First-principles data

| compound | space group | system | method | remark | result | measured |
|---|---|---|---|---|---|---|
| WMoSi4 | C2/m | (100) surface, 15.6 Å film | DFT (PBE) | - | E$_{vac}$ − E$_{F}$ 4.5 eV | - |
| Ta$_{2}$SSe$_{3}$ | No. 160 | sheet, 2-layer-thick film | PBE+D3(BJ) | - | cleavage energy E$_{cl}$ 0.6 J/m^2 | - |
| L12 FeNi$_{3}$ | No. 221 | - | DFT (r2SCAN) | - | Fermi-level density of states 0.620 states/eV per atom; mean carrier speed at the Fermi energy 3.854 10⁵ m/s; degree of spin polarisation around E$_{F}$ -59.05 %; largest single-site spin moment (m$_{max}$) 3.160 Bohr magnetons | ordered moment 3 μB (for Fe, ordered alloy, approximate value, neutron scattering) |
| As2SSe2 | Cm | - | PBE+D3(BJ) | - | conduction-band effective mass 0.16 mₑ | - |
| CuZn | R-3m | (10-10) surface, 6.0 Å film | rev-vdW-DF2 | doubtful | near-Fermi-level density of states (DOS, window half-width ≈ 0.2 eV) 0.349 states/eV per atom | - |
| In$_{2}$Ga$_{3}$PAs$_{4}$ | No. 8 | neutral V$_{Ga}$ (site 1 of 3), relative to the pure elements, supercell of 30 atoms | MACE-MPA-0 (machine-learned potential) | - | formation energy E$_{f}$ 2.5 eV | - |
| CsNiCl$_{3}$ (cesium nickel chloride) | No. 194 | - | DFT (PBEsol) | - | a 7.094 Å; c 5.841 Å | a = 7.17, c = 5.94 Å (BaNiO3 type) |
| Au$_{2}$O$_{3}$ (gold(III) oxide) | No. 43 | (0 1 0) surface, thickness t = 9.7 Å | DFT (PBE) | - | calculated band-gap energy 0.2 eV | - |
| Ge$_{2}$SSe(0 1 0) slab | No. 8 | thickness t = 9.6 Å | DFT (PBEsol) | - | mean nearest-neighbour distance 2.447 Å; extent of the slab's atomic coordinates along the surface normal 7.633 Å; minimum distance between any two atoms 2.294 Å | - |
| galena (lead sulfide) | No. 225 | Ga$_{Pb}$, 1 of 16 replaced | hybrid DFT (HSE06) | - | calculated E$_{LUMO}$ − E$_{HOMO}$ 0.000 eV | - |
| CdBe$_{4}$S$_{3}$Se$_{2}$(11$\bar{2}$0) slab | No. 160 | thickness t = 7.2 Å | DFT (r2SCAN) | - | electron affinity (EA) 3.2 eV | - |
| tetragonal CrB | I41/amd | - | DFT (r2SCAN) | - | volume per atom 8 Å3/atom | CrB (Cmcm): volume 8.55 Å³/atom (diffraction) |
| Ga$_{3}$NPAs(11$\bar{2}$0) slab | No. 156 | thickness t = 7.5 Å | DFT (PBE) | - | mean nearest-neighbour distance 2.162 Å; extent of the slab's atomic coordinates along the surface normal 6.662 Å; minimum distance between any two atoms 1.890 Å | - |
| TaNb2VO10 | Pm | N substituting for O (site 3 of 10), 10% N | RPBE | - | calculated widest band gap in the vicinity of the Fermi level 1.257 eV; calculated E$_{LUMO}$ − E$_{HOMO}$ 0.000 eV | - |
| BiSbSTe$_{2}$ | No. 160 | - | r2SCAN+D3(BJ) | - | hole effective mass m$_{h}$* harmonically averaged over directions 0.135 mₑ | - |
| In$_{2}$SeS | No. 11 | sheet, 2-layer-thick film | PBE+D3(BJ) | - | electron affinity (EA) 3.9 eV | - |